{"formula": "Ag2 Bi2 Cs3 Li1", "sg": "C2/m, No. 12", "xc": "r2SCAN", "mean atomic volume [Å3/atom]": 39.8}
{"formula": "AsS2", "sg": "P21", "xc": "r²SCAN+rVV10", "crystal density [g/cm3]": 3.39, "energy relative to competing phases [meV per atom]": 18, "cohesive energy Ec [eV atom⁻¹]": 3.20}
{"formula": "Co9 Dy1 Lu2", "sg": "R-3m, No. 166", "xc": "r2SCAN", "mean atomic volume [Å3/atom]": 14.2}
{"formula": "Mn1 N5 Zr3", "sg": "C2/m, No. 12", "xc": "r2SCAN", "mean atomic volume [Å3/atom]": 11.6}
{"formula": "Be1 Rh2 Si1", "sg": "Fm-3m, No. 225", "xc": "r2SCAN", "net spin moment [μB/atom]": 0.00}
{"formula": "AsTeSe2", "sg": "P1", "xc": "r²SCAN+rVV10", "formation energy from the elements [eV atom⁻¹]": -0.03}
{"formula": "Co3 In3 P4", "sg": "Cmc2_1, No. 36", "xc": "r²SCAN+rVV10", "remark": "the magnetic order is undecided", "net spin moment [μB/atom]": 0.05}
{"formula": "Pb2SnGeTe4", "sg": "Imma", "xc": "r²SCAN+rVV10", "net spin moment [μB/atom]": 0.00}
{"formula": "Ge1 Ru1 Ti4", "sg": "I422, No. 97", "xc": "r2SCAN", "crystal density [g/cm3]": 6.25, "energy relative to competing phases [meV per atom]": 201, "cohesive energy Ec [eV atom⁻¹]": 5.24, "N(EF) [per eV per atom]": 0.83}
{"formula": "Ni2Pd5Cu4Au", "sg": "P4/mmm", "xc": "PBEsol", "shear modulus [GPa]": 58, "modulus of elasticity [GPa]": 158}
{"formula": "Bi1 O9 Ta3", "sg": "P2_1/m, No. 11", "xc": "HSE06", "formation energy from the elements [eV atom⁻¹]": -2.62}
{"formula": "Ge2 P4 Si1", "sg": "P2/m, No. 10", "xc": "r²SCAN+rVV10", "formation energy from the elements [eV atom⁻¹]": -0.05}
{"formula": "S5 Sb1 Sc1 Sn1", "sg": "Pnma, No. 62", "xc": "r²SCAN+rVV10", "net spin moment [μB/atom]": 0.00}
{"formula": "Fe1 Hf1 Mn1 N3", "sg": "Pc, No. 7", "xc": "r2SCAN", "crystal density [g/cm3]": 7.77, "energy relative to competing phases [meV per atom]": 27, "cohesive energy Ec [eV atom⁻¹]": 5.70}
{"formula": "La2 Ni5 Sc3", "sg": "Pmmn, No. 59", "xc": "r2SCAN", "crystal density [g/cm3]": 6.22, "energy relative to competing phases [meV per atom]": 66, "cohesive energy Ec [eV atom⁻¹]": 4.65, "N(EF) [per eV per atom]": 0.79}
{"formula": "O5 Pb1 Pd2 Ti1", "sg": "Cmmm, No. 65", "xc": "r2SCAN", "mean atomic volume [Å3/atom]": 13.0}
{"formula": "Y2Co2Se5", "sg": "Imm2", "xc": "r²SCAN+rVV10", "mean atomic volume [Å3/atom]": 24.2}
{"formula": "sodium tetratungstate", "sg": "P-1, No. 2", "xc": "HSEsol", "calculated band gap Eg [eV]": 4.51}
{"formula": "O9 Sb2 Sr4", "sg": "P2_1/c, No. 14", "xc": "r2SCAN", "net spin moment [μB/atom]": 0.00}
{"formula": "Hf1 Si2 Zn1", "sg": "P2/m, No. 10", "xc": "r2SCAN", "net spin moment [μB/atom]": 0.00}
{"formula": "Nb2 O6 Ru1", "sg": "P4_2/mnm, No. 136", "xc": "r2SCAN", "net spin moment [μB/atom]": 0.00}
{"formula": "Ba2 O5 Ta1", "sg": "P-1, No. 2", "xc": "r2SCAN", "net spin moment [μB/atom]": 0.00}
{"formula": "Ni9 S4 Se2", "sg": "P321, No. 150", "xc": "derived from a Pourbaix diagram (r²SCAN, with tabulated energies of ions and oxides)", "maximum Pourbaix decomposition energy per Ni atom at pH 14 from −0.2 to 0.2 V [eV]": 0.26}
{"formula": "Al5 C3 N1", "sg": "P6_3mc, No. 186", "xc": "diffusion Monte Carlo on cohesion (with LDA's fixed nodes)", "diffusion Monte Carlo cohesive energy [eV atom⁻¹]": 5.52}